Compound & Space group & System & Method & net spin moment [μB per atom] & experiment \\
\hline
TiBiAl2O6 & R3 & on the lattice of TiBiFe2O6 & PBE & 0.10 & - \\
BaCo$_2$As$_2$ & I4/mmm, No. 139 & - & PBEsol & 0.02 & - \\
MnFeCo$_4$Ni$_2$ & P3m1, No. 156 & -1% (0001) biaxial strain & PBEsol & 1.04 & - \\
C14 Laves phase NbFe$_2$ & - & +2% (0001) biaxial strain & WC & 0.79 & - \\
CsTiICl$_2$ & P4/mmm, No. 123 & [100] axis strained by -2.25%, remaining dimensions unchanged & PBE & 0.40 & - \\
B27 iron monoboride & - & ferromagnetic (010) planes stacked antiferromagnetically & PBE & 0.00 & FeB (FeB type, Pnma): saturation moment per atom = 0.56 μB (bulk magnetic measurements) \\
MnFePd$_6$ & P4/mmm, No. 123 & - & PBE & 1.09 & - \\
HfWTi$_2$O$_8$ & Cmm2, No. 35 & - & PBEsol & 0.13 & - \\
Fe3CoPt4 & C2/m & +0.5% uniaxial strain along [001] & PBEsol & 1.54 & - \\
manganese monotelluride & P6$_3$/mmc, No. 194 & -0.5% (0001) biaxial strain & r²SCAN & 0.00 & - \\
MnCo$_7$ & Cmm2, No. 35 & - & PBE+D2 & 1.75 & - \\
Mn$_2$SSe & R$\bar{3}$m, No. 166 & ferromagnetic (0001) planes stacked antiferromagnetically & RPBE & 0.00 & - \\
tetragonal Ba2CoTaO6 & P4/mmm & - & LDA & 0.24 & - \\
Pb$_2$ZrRuO$_6$ & P4/mmm, No. 123 & - & PBEsol & 0.14 & - \\
Cs4CdNi3F12 & R-3m & - & PBEsol & 0.30 & - \\
WVO$_4$ & Cmmm, No. 65 & [010] axis strained by +1%, remaining dimensions unchanged & PBE & 0.36 & - \\
Fe$_3$Co$_2$Ni$_7$ & Pmmm, No. 47 & -1% (001) biaxial strain & PBE & 1.30 & - \\
HfMn$_6$Sn$_6$ & P6/mmm, No. 191 & - & PBEsol & 0.98 & - \\
SrFeCO$_2$ & P4/mmm, No. 123 & ferromagnetic & MS2 & 0.17 & - \\
FeCoNi$_2$B$_4$ & Pmm2, No. 25 & - & PBEsol & 0.15 & - \\
Co$_2$PtCu$_4$ & R3m, No. 160 & -1.2% (0001) biaxial strain & PBE & 0.49 & - \\
CaCuV$_4$O$_{12}$ & P$\bar{1}$, No. 2 & - & LDA & 0.00 & - \\
HfCrCN & R3m & - & vdW-DF-cx & 0.60 & - \\
NiAs-type manganese monoantimonide & - & +2% (0001) biaxial strain & PBE & 1.64 & unstrained MnSb (P63/mmc): saturation moment per atom = 1.75 μB \\